Calculated properties

| crystal | space group | case | observed | theory | remark | result |
|---|---|---|---|---|---|---|
| CaZrIr2 | P4/mmm | -4.5% biaxial strain in the (001) plane, other dimensions held | - | MACE-MPA-0 (machine-learned potential) | without LO-TO splitting | highest optical phonon frequency at Γ 283 cm^-1 |
| epsilon-TiO | - | -1.6% (10$\bar{1}$0) biaxial strain | - | GFN1-xTB (tight binding) | without LO-TO splitting | highest optical phonon frequency at Γ 490 cm^-1 |
| TiNbWAl | Cmm2, No. 35 | - | - | TM | - | N(E) within ~0.4 eV of E$_{F}$ 0.575 states/eV per atom |
| In3GaAlP5 | R3m | - | - | DFT-PBEsol | - | polycrystalline shear wave velocity 2.957 km s⁻¹; Debye temperature derived from elastic moduli 343.5 K |
| Mg$_{2}$Zn$_{3}$SSe$_{4}$ | R3m, No. 160 | +0.8% (10$\bar{1}$0) biaxial strain | - | DFT-HSE06 | - | theoretical bandgap energy 2.55 eV |
| Mg$_{2}$Zr$_{3}$In$_{3}$ | C222, No. 21 | - | - | HSE12s | doubtful: the cell and its end members may not have kept one structure | energy relative to the composition-weighted average of MgZr$_{3}$ and MgIn$_{3}$ in their I4/mmm forms -130.9 meV/atom |
| AuRhCu$_{2}$ | P4/mmm, No. 123 | - | - | DFT-PBEsol | without LO-TO splitting | highest optical phonon frequency at Γ 236 cm^-1 |
| TaIrCoAl | R3m, No. 160 | -2% (110) biaxial strain | - | DFT-PBEsol | - | highest Γ-point phonon frequency of the simulation cell 332.9 cm^-1; maximum local spin moment 1.238 Bohr magnetons; strain energy 14.22 meV/atom; mean in-plane stress σ$_{∥}$ (positive = tensile) -8.369 GPa |
| BiSbIn$_{2}$O$_{6}$ | Pmn2$_{1}$, No. 31 | under uniaxial strain of +1% in the [001] direction | - | DD-RSH-CAM+SOC | - | theoretical minimum direct band gap 3.524 eV |
| VPd3 | Pm-3m | +1.5% uniaxial strain along [111] | unstrained VPd3 (I4/mmm): volume = 14.34 Å³/atom (diffraction) | PET-OMat-S (machine-learned potential) | not the ground state | cell volume per atom 14.9 Å^3/atom |
| BaIn$_{2}$TeSe$_{3}$ | C2, No. 5 | - | - | DFT-r2SCAN | without LO-TO splitting | highest optical phonon frequency at Γ 231 cm^-1 |
| CaMg$_{5}$Se$_{6}$ | Cm, No. 8 | - | - | DFT-r2SCAN | doubtful | direction-averaged hole mass m$_{h}$ (harmonic mean) 0.794 m_e |
| Cs$_{3}$Au$_{2}$Br | Immm, No. 71 | under 2 GPa pressure | - | DFT (LDA) | - | theoretical minimum direct band gap 2.472 eV |
| CdHg$_{2}$ZnS$_{4}$ | Cm, No. 8 | - | - | DFT-PBEsol | without LO-TO splitting | highest optical phonon frequency at Γ 311 cm^-1 |
| Hf$_{2}$ScN | P6$_{3}$/mmc, No. 194 | under uniaxial strain of +1.2% in the [11$\bar{2}$0] direction | - | PET-OMAD-S (machine-learned potential) | - | lowest Γ-point phonon frequency excluding acoustic modes (imaginary reported as negative) 35.81 cm^-1 |
| Ru$_{3}$AgNi$_{2}$ | P3m1, No. 156 | - | - | BEEF-vdW | - | magnetic moment per atom 0.13 μB per atom |
| MnFe$_{7}$N$_{2}$ | I4/mmm, No. 139 | - | - | DFT-PBEsol | doubtful | K$_{0}$ 188 GPa |
| Cu$_{6}$SnWSe$_{4}$S$_{4}$ | Imm2, No. 44 | +2.4% (010) biaxial strain | - | DFT-PBEsol | doubtful: the gap is so narrow that the bands may be crossed or inverted | theoretical bandgap energy 0.06 eV |
| VCuAl | I4mm, No. 107 | - | - | HSE03+SOC | - | N(E) within ~0.2 eV of E$_{F}$ 0.422 states/eV per atom; mean magnitude of the group velocity on the Fermi surface 4.209 10⁵ m/s |
| wurtzite ZnS | P63mc | - | band gap = 3.89 eV (2H) | HISS | - | theoretical minimum direct band gap 3.992 eV |
| Mg$_{2}$AgGaS$_{4}$ | I$\bar{4}$2m, No. 121 | - | - | DFT-HSE06 | - | theoretical bandgap energy 3.29 eV |
| ScAlGe | I4/mmm, No. 139 | - | - | r2SCAN+rVV10 | doubtful: it includes the strain energy of another functional's geometry | heat of formation -0.65 eV/atom |
| Pt$_{5}$SnSi | P4/mmm, No. 123 | - | - | DFT-r2SCAN | - | heat of formation -0.57 eV/atom |
| NbAu$_{2}$ | P6/mmm, No. 191 | - | volume = 16.89 Å³/atom (diffraction) | optB86b-vdW | - | cell volume per atom 17.2 Å^3/atom |